Calculated properties

Task: estimate the hybrid DFT (HSE06) result for delta-AuSn (under biaxial strain of +1.2% in the (0001) plane).
Answer: volume 23.4 A^3/atom
When unstrained AuSn (P63/mmc) is measured, the volume is 22.35 Å³/atom (diffraction).

Task: estimate the PET-OMat-S (machine-learned potential) result for Ti3Zn2Al (space group P2/m).
Answer: volume 15.8 A^3/atom

Q: What does DFT (PBEsol) give for Mg2Hg2S3Se (space group R3m) (under biaxial strain of -2% in the (11-20) plane)?
A: The volume is 24.2 A^3/atom.

Task: estimate the r2SCAN+SOC result for Ti2CuPtGa2 (space group P-6m2).
Answer: volume 14.8 A^3/atom

Q: What does vdW-DF3-opt1 give for Sc3Ru2Au (space group P4/mmm)?
A: The volume is 16.8 A^3/atom.

Task: estimate the SCAN+rVV10 result for FeCo2Ga (space group Fm-3m) ([111] axis strained uniaxially by +1.5%).
Answer: volume 11.2 A^3/atom
In experiments on unstrained FeCo2Ga (Fm-3m), the volume is 11.80 Å³/atom (diffraction).

Q: What does PET-OMat-S (machine-learned potential) give for NbAu3 (space group R-3m)?
A: The volume is 18.3 A^3/atom.

Task: estimate the HISS+SOC result for HfIrSn (space group F-43m).
Answer: volume 20.9 A^3/atom

Q: What does DFT (r2SCAN) give for Si3GeO8 (space group P1)?
A: The volume is 15.2 A^3/atom.

Q: What does PET-OMAD-S (machine-learned potential) give for vacancy-ordered double perovskite rubidium hexachlorotitanate (space group Fm-3m)?
A: The volume is 27.0 A^3/atom.
In experiments on it, the volume is 27.13 Å³/atom (diffraction).

Task: estimate the DFT (r2SCAN) result for Y2GeS (space group I-42d).
Answer: volume 31.6 A^3/atom

Task: estimate the optB88-vdW result for Pt5Pd3 (space group R-3m).
Answer: volume 15.6 A^3/atom